Computed values

## Cd1 Ga2 Pd1 Sr1 (100) (P4/nmm, #129), thickness t = 8.8 Å
GGA-PBEsol results
vacuum work function: 3.57 eV

## sudburyite (PdSb) (P63/mmc), (10-10) surface, 10.5 Å film
revPBE results
vacuum work function: 4.40 eV

## B11 TiAg (P4/nmm), (110) surface, 8.1 Å film
DFT-LDA results
vacuum work function: 4.24 eV

## Co1 Ni1 Si2 (010) (Pmn21, #31), thickness t = 15.4 Å
WC results
vacuum work function: 4.82 eV

## Ru2Al3, (001) film, about 7 Å thick, with Co for the outermost Al
GGA-PBEsol results
vacuum work function: 4.50 eV

## rock-salt InSe (Fm-3m), (110) surface, 8.4 Å film
DFT-LDA results
vacuum work function: 4.59 eV
lab value: InSe (R3m): work function = 4.5 eV ((001) face, XPS secondary-electron cutoff)

## Sb2 Se2 Te1, substitutional I impurity at the Te site in a sheet, +1.5% in-plane biaxial strain, 1 in 7 substituted
GGA-PBE results
remark: doubtful
vacuum work function: 3.97 eV

## Si1 Ta2 (101) (I4/mcm, #140), thickness t = 7.9 Å
GGA-PBEsol results
vacuum work function: 3.91 eV

## Co1 Ni1 Si4 (11-20) (R-3m, #166), thickness t = 7.5 Å
GGA-PBE results
vacuum work function: 5.07 eV

## Ge1 Ni1 Pd1 Si1 (010) (Pmc21, #26), thickness t = 5.9 Å
RPBE results
vacuum work function: 3.89 eV

## Al2 Ti1, (001)-cut slab, about 12 Å thick, with germanium in place of the outermost aluminum
r2SCAN meta-GGA results
vacuum work function: 3.84 eV

## Ag, (0001) film, about 10 Å thick
GGA-PBE results
vacuum work function: 4.44 eV